monoclinic Ge3Si in No. 10 / DFT (PBE) / unit-cell edge length a: 6.602 Å / cell length b: 4.000 Å / unit-cell parameter c: 6.923 Å / mass per unit volume: 4.469 g/cm³ / average nearest-neighbour interatomic distance: 2.430 Å / β (conventional cell): 90.01 °
trigonal tellurium in No. 152 / PBE+D3(BJ) / unit-cell edge length a: 4.308 Å / unit-cell parameter c: 5.956 Å / mass per unit volume: 6.639 g/cm³ / average nearest-neighbour interatomic distance: 2.930 Å / smallest first-neighbour distance of tellurium: 2.930 Å / longest Te bond length in the first coordination shell: 2.930 Å [experiment: a = 4.457, c = 5.929 Å (hexagonal (A8), 293 K), density 6.24 g/cm³ (hexagonal (trigonal symmetry), 298 K)]
trigonal ZnCdS2 in No. 156 / DFT (PBE) / unit-cell edge length a: 4.008 Å / unit-cell parameter c: 6.631 Å / mass per unit volume: 4.355 g/cm³ / average nearest-neighbour interatomic distance: 2.412 Å
InGaTe2 in I222, +1.2% biaxial strain in the (001) plane / DFT (PBEsol) / unit-cell edge length a: 6.911 Å / cell length b: 8.204 Å / unit-cell parameter c: 8.076 Å / mass per unit volume: 6.379 g/cm³ / average nearest-neighbour interatomic distance: 2.869 Å / smallest first-neighbour distance of indium: 2.816 Å
B2 MnNi in No. 221, at 10 gigapascals / DFT (PBEsol) / unit-cell edge length a: 2.822 Å / mass per unit volume: 8.393 g/cm³ / average nearest-neighbour interatomic distance: 2.444 Å / smallest first-neighbour distance of manganese: 2.444 Å / longest Mn bond length in the first coordination shell: 2.444 Å / dilatation ΔV/V: -4.957 % [experiment: MnNi (Pm-3m) at ambient pressure: a = 2.98 Å (diffraction)]
rhombohedral Na2HCl in No. 166, biaxially strained by -0.8% in the (0001) plane / DFT (PBEsol) / unit-cell edge length a: 3.692 Å / unit-cell parameter c: 18.39 Å / mass per unit volume: 1.892 g/cm³ / average nearest-neighbour interatomic distance: 2.577 Å / smallest first-neighbour distance of hydrogen: 2.526 Å / longest H bond length in the first coordination shell: 2.526 Å
VAl3O6 in R3 / DFT (PBE) / unit-cell edge length a: 4.888 Å / unit-cell parameter c: 13.30 Å / mass per unit volume: 4.125 g/cm³ / average nearest-neighbour interatomic distance: 1.888 Å
cubic NiCo3Si8 in No. 221 / r2SCAN meta-GGA / unit-cell edge length a: 5.322 Å / mass per unit volume: 5.068 g/cm³ / average nearest-neighbour interatomic distance: 2.301 Å / smallest first-neighbour distance of cobalt: 2.299 Å / longest Co bond length in the first coordination shell: 2.299 Å
germanium monophosphide, 2D slab / DFT (PBEsol) / unit-cell edge length a: 3.639 Å / cell length b: 21.05 Å / average nearest-neighbour interatomic distance: 2.338 Å / out-of-plane distance between the outermost atoms: 4.923 Å
rhombohedral W2NbTa2C5 in No. 166, biaxially strained by -3% in the (0001) plane / DFT (PBEsol) / unit-cell edge length a: 3.020 Å / unit-cell parameter c: 39.15 Å / mass per unit volume: 14.21 g/cm³ / average nearest-neighbour interatomic distance: 2.165 Å / smallest first-neighbour distance of carbon: 2.141 Å / longest C bond length in the first coordination shell: 2.201 Å
orthorhombic Ni3CoB2 in No. 42, uniaxial [001] strain of -3% / DFT (PBE) / unit-cell edge length a: 4.275 Å / cell length b: 7.103 Å / unit-cell parameter c: 6.832 Å / mass per unit volume: 8.217 g/cm³ / average nearest-neighbour interatomic distance: 2.107 Å / smallest first-neighbour distance of cobalt: 2.137 Å
trigonal Zn2NCl in No. 156, biaxially strained by +2% in the (0001) plane / PBE+D3(BJ) / unit-cell edge length a: 3.513 Å / unit-cell parameter c: 6.401 Å / mass per unit volume: 4.375 g/cm³ / average nearest-neighbour interatomic distance: 2.068 Å / smallest first-neighbour distance of chlorine: 2.459 Å / longest Cl bond length in the first coordination shell: 2.459 Å
rhombohedral Bi2SnHg in No. 160 / DFT (PBE) / unit-cell edge length a: 4.888 Å / unit-cell parameter c: 23.26 Å / mass per unit volume: 7.631 g/cm³ / average nearest-neighbour interatomic distance: 2.939 Å
monoclinic Nb4TiCN4 in No. 12, uniaxial [100] strain of +1% / r2SCAN meta-GGA / unit-cell edge length a: 10.44 Å / cell length b: 3.089 Å / unit-cell parameter c: 7.639 Å / mass per unit volume: 7.587 g/cm³ / average nearest-neighbour interatomic distance: 2.156 Å / smallest first-neighbour distance of nitrogen: 2.131 Å
CeOTe in P3m1, -0.8% biaxial strain in the (11-20) plane / DFT (PBE) / unit-cell edge length a: 3.838 Å / unit-cell parameter c: 17.64 Å / mass per unit volume: 6.234 g/cm³ / average nearest-neighbour interatomic distance: 2.646 Å / smallest first-neighbour distance of oxygen: 2.268 Å / longest O bond length in the first coordination shell: 2.383 Å
wurtzite aluminium nitride in No. 186, uniaxial [0001] strain of +2% / DFT (PBEsol) / unit-cell edge length a: 3.103 Å / unit-cell parameter c: 5.088 Å / mass per unit volume: 3.208 g/cm³ / average nearest-neighbour interatomic distance: 1.897 Å / smallest first-neighbour distance of nitrogen: 1.897 Å / longest N bond length in the first coordination shell: 1.921 Å [experiment: unstrained AlN (P63mc): a = 3.112, c = 4.98 Å, density 3.23 g/cm³ (typical polycrystalline ceramic)]
monoclinic H4CoO2Cl2 in No. 12 / r2SCAN meta-GGA (remark: doubtful) / unit-cell edge length a: 7.403 Å / unit-cell parameter c: 3.522 Å [experiment: a = 7.315, b = 8.544, c = 3.581 Å (electron diffraction, on the paper's own axes)]
cubic Laves phase Co2Nb / DFT (PBE) / unit-cell edge length a: 6.718 Å / mass per unit volume: 9.234 g/cm³ / average nearest-neighbour interatomic distance: 2.512 Å / smallest first-neighbour distance of niobium: 2.785 Å / longest Nb bond length in the first coordination shell: 2.909 Å [experiment: a = 6.777 Å (MgCu2 type)]
RuNiGeSi in P21, -1% uniaxial strain along [010] / DFT (PBEsol) / unit-cell edge length a: 4.652 Å / cell length b: 4.589 Å / unit-cell parameter c: 4.710 Å / mass per unit volume: 8.604 g/cm³ / average nearest-neighbour interatomic distance: 2.397 Å / smallest first-neighbour distance of silicon: 2.402 Å
monoclinic Ta3Hf2V3C8 in No. 6 / DFT (PBE) / unit-cell edge length a: 6.260 Å / cell length b: 4.428 Å / unit-cell parameter c: 6.993 Å / mass per unit volume: 11.00 g/cm³ / average nearest-neighbour interatomic distance: 2.147 Å / β (conventional cell): 116.6 °
ZrCoBi in F-43m / r2SCAN meta-GGA / unit-cell edge length a: 6.185 Å / mass per unit volume: 10.08 g/cm³ / average nearest-neighbour interatomic distance: 2.678 Å [experiment: a = 6.174 Å (polycrystal, X-ray diffraction)]
NASICON-type Sn2RbP3O12, uniaxial [0001] strain of +0.8% / r2SCAN meta-GGA / unit-cell edge length a: 8.310 Å / unit-cell parameter c: 24.30 Å / mass per unit volume: 4.166 g/cm³ / average nearest-neighbour interatomic distance: 1.662 Å / smallest first-neighbour distance of tin: 2.027 Å / longest Sn bond length in the first coordination shell: 2.048 Å [experiment: unstrained Sn2RbP3O12 (NASICON type, R-3): a = 8.34, c = 24.007 Å (single crystal, 298 K, single-crystal X-ray diffraction), density 4.187 g/cm³ (single crystal, 298 K, X-ray density, single-crystal X-ray diffraction)]
hexagonal Ga9Fe2Gd in No. 191 / PBE+U / unit-cell edge length a: 8.035 Å / unit-cell parameter c: 3.678 Å
monoclinic NiFeBa4O8 in No. 7, biaxially strained by +0.75% in the (001) plane / DFT (PBE) / unit-cell edge length a: 6.168 Å / cell length b: 7.766 Å / unit-cell parameter c: 11.44 Å / mass per unit volume: 5.452 g/cm³ / average nearest-neighbour interatomic distance: 2.045 Å / smallest first-neighbour distance of iron: 1.774 Å
GaAlP2 in P3m1 / DFT (PBE) / unit-cell edge length a: 3.884 Å / unit-cell parameter c: 6.390 Å / mass per unit volume: 3.155 g/cm³ / average nearest-neighbour interatomic distance: 2.382 Å
Pb3SSe2 in Immm, -1.2% biaxial strain in the (001) plane / DFT (PBE) / unit-cell edge length a: 4.292 Å / cell length b: 6.082 Å / unit-cell parameter c: 13.16 Å / mass per unit volume: 7.846 g/cm³ / average nearest-neighbour interatomic distance: 3.026 Å / smallest first-neighbour distance of sulfur: 3.009 Å
monoclinic NiTiGeSi in No. 6, biaxially strained by +0.8% in the (001) plane / DFT (PBEsol) / unit-cell edge length a: 5.990 Å / cell length b: 2.907 Å / unit-cell parameter c: 6.454 Å / mass per unit volume: 6.129 g/cm³ / average nearest-neighbour interatomic distance: 2.420 Å / smallest first-neighbour distance of titanium: 2.573 Å
tetragonal tungstia in No. 129 / DFT (PBE) / unit-cell edge length a: 5.343 Å / unit-cell parameter c: 4.015 Å / mass per unit volume: 6.718 g/cm³ / average nearest-neighbour interatomic distance: 1.830 Å [experiment: a = 5.303, c = 3.935 Å (diffraction); WO3 (P21/c): density 7.16 g/cm³ (crystalline, approximate)]
rhombohedral Ru2BiAsO6 in No. 146, biaxially strained by -0.5% in the (0001) plane / DFT (PBEsol) / unit-cell edge length a: 5.598 Å / unit-cell parameter c: 12.72 Å / mass per unit volume: 8.400 g/cm³ / average nearest-neighbour interatomic distance: 2.033 Å / smallest first-neighbour distance of arsenic: 2.002 Å / longest As bond length in the first coordination shell: 2.002 Å
orthorhombic Co5RuZrGe6 in No. 35, biaxially strained by +3% in the (010) plane / DFT (PBEsol) / unit-cell edge length a: 5.130 Å / cell length b: 8.712 Å / unit-cell parameter c: 7.956 Å / mass per unit volume: 8.618 g/cm³ / average nearest-neighbour interatomic distance: 2.471 Å / smallest first-neighbour distance of zirconium: 2.703 Å
tetragonal SnSi2 in No. 139, biaxially strained by -2.25% in the (110) plane / DFT (PBEsol) / unit-cell edge length a: 3.309 Å / unit-cell parameter c: 9.940 Å / mass per unit volume: 5.337 g/cm³ / average nearest-neighbour interatomic distance: 2.638 Å / smallest first-neighbour distance of silicon: 2.483 Å / longest Si bond length in the first coordination shell: 2.549 Å
tetragonal PCoO3 in No. 99, at 5 gigapascals / DFT (PBEsol) / unit-cell edge length a: 3.529 Å / unit-cell parameter c: 3.886 Å / mass per unit volume: 4.731 g/cm³ / average nearest-neighbour interatomic distance: 1.847 Å / mean bond length between the P site and its 8 nearest neighbours: 2.312 Å